DFT results

Task: estimate the LAK result for NbV4W (F-43m, #216).
Answer: calculated energy gap 0.00 eV

Task: estimate the r2SCANh result for Ca2FP (Pmmn, #59) (+3% (001) biaxial strain, out-of-plane dimension fixed).
Answer: calculated energy gap 2.16 eV

Q: What does GGA-PBEsol give for Al2As2InP (Imm2, #44)?
A: The calculated energy gap is 1.43 eV.

Experiment gives unstrained N4Zr3 (cubic Th3P4 type, I-43d) a band gap of 1.6 eV (direct; spectroscopy combined with theory, soft X-ray spectroscopy).
Q: What does DD-RSH-CAM give for N4Zr3 (R-3m, #166) ((0001) biaxial strain, ε = -0.8%)?
A: The calculated energy gap is 1.86 eV.

Task: estimate the GFN1-xTB (tight binding) result for HfW4Se10 (P-3m1).
Answer: calculated energy gap 0.00 eV

Task: estimate the HISS result for Ba3LaO4 (C2/m, #12) ((001) biaxial strain, ε = -4.5%).
Answer: calculated energy gap 0.00 eV

Task: estimate the DD-RSH-CAM result for NaBrF2 (P63/mmc) (at 8 GPa).
Answer: calculated energy gap 5.10 eV

Q: What does N12 give for Rh5Sb3 (Cmmm, #65)?
A: The calculated energy gap is 0.00 eV.

Measurements on RbS2Y (R-3m) find a band gap of 4.04 eV (doped, band edge in photoluminescence excitation).
Q: What does DD-RSH-CAM+SOC give for RbS2Y (P6_3/mmc, #194)?
A: The calculated energy gap is 4.09 eV.

Task: estimate the HSE06 result for Ir3Nd2Pt (R-3m, #166).
Answer: calculated energy gap 0.00 eV

Task: estimate the GGA-PBEsol result for ordered Hg0.375Cd0.625S (R3m, #160).
Answer: calculated energy gap 0.26 eV

Task: estimate the revTPSS result for B2PSb (R3m, #160) ((11-20) biaxial strain, ε = +3%) (remark: doubtful: the gap is so narrow that the bands may be crossed or inverted).
Answer: calculated energy gap 0.03 eV

Task: estimate the TM result for BaCu2Mg (C2/m, #12).
Answer: calculated energy gap 0.00 eV

Measurements on unstrained AuSn (B8_1, P63/mmc) find a band gap of 0 eV (a metal, no gap).
Q: What does SOGGA give for delta-AuSn (P6_3/mmc, #194) (+1% axial strain in the [11-20] direction)?
A: The calculated energy gap is 0.00 eV.

Task: estimate the optB86b-vdW result for AlGa2InS4Se2 (P1, #1).
Answer: calculated energy gap 0.66 eV

In experiments on LuO4P (I41/amd) at ambient pressure, the optical gap is 8.6 eV (host exciton creation energy).
Q: What does DD-RSH-CAM+SOC give for zircon-type LuO4P (P = 16 GPa)?
A: The calculated energy gap is 10.86 eV.

Q: What does GW (G0W0 from HSE06) give for GeSi5 (I-4m2, #119)?
A: The calculated energy gap is 1.23 eV.

Q: What does HSE06 give for TiNb2Mn (Immm)?
A: The calculated energy gap is 0.00 eV.

As measured, TiSi2 (ε) has a band gap of 0 eV (metallic, no gap).
Task: estimate the HISS result for C40 TiSi2 (P6222).
Answer: calculated energy gap 0.00 eV

Q: What does HSE06 give for CaF6Pd (Fm-3m, #225) (+3% (111) biaxial strain, out-of-plane dimension fixed)?
A: The calculated energy gap is 4.21 eV.

Task: estimate the B3LYP result for C3In2N6 (C2/m, #12) (-1.5% axial strain in the [100] direction).
Answer: calculated energy gap 2.92 eV

Q: What does HSE06 give for C4V3W (Amm2, #38)?
A: The calculated energy gap is 0.00 eV.

Task: estimate the r2SCAN+SOC result for TaW4 (R-3m, #166).
Answer: calculated energy gap 0.00 eV

When GaSb (F-43m) at ambient pressure is measured, the band gap is 0.8 eV (80 K, optical absorption edge).
Q: What does r2SCAN+D4 give for GaSb (P = 4 GPa)?
A: The calculated energy gap is 0.84 eV.

Q: What does WC give for Ag2S4SnZn (I-42m, #121) ((001) biaxial strain, ε = +0.5%) (remark: doubtful: the gap is so narrow that the bands may be crossed or inverted)?
A: The calculated energy gap is 0.14 eV.

Q: What does HSE06 give for FeIr7 (Fm-3m) (remark: not the ground state)?
A: The calculated energy gap is 0.00 eV.

Q: What does HSE06 give for Mg2RuGa3 (R-3m) (-3% biaxial strain in the (0001) plane)?
A: The calculated energy gap is 0.00 eV.

Q: What does AM05 give for GeO4Sr2 (Fddd, #70)?
A: The calculated energy gap is 3.59 eV.

As measured, unstrained BCo (Pnma) has a band gap of 0 eV (a metal, no gap).
Task: estimate the rVV10 result for BCo (Pnma, #62) (applied [001]–[010] shear of +1.5%).
Answer: calculated energy gap 0.00 eV

Q: What does DD-RSH-CAM give for Cl3H4NPb (R3, #146) (applied [1-100]–[0001] shear of +1.12%)?
A: The calculated energy gap is 4.51 eV.

Task: estimate the HSE06 result for AsO4Sb (I4_1md, #109).
Answer: calculated energy gap 2.21 eV

Measurements on Te2W (1T', 6-layer polytype) find a band gap of 0.06 eV (quantum spin Hall monolayer on bilayer graphene/6H-SiC, scanning tunneling spectroscopy).
Q: What does GW (G0W0 from HSE06) give for 2H-Te2W (P6_3/mmc, #194) (+2.4% (0001) biaxial strain, out-of-plane dimension fixed)?
A: The calculated energy gap is 1.03 eV.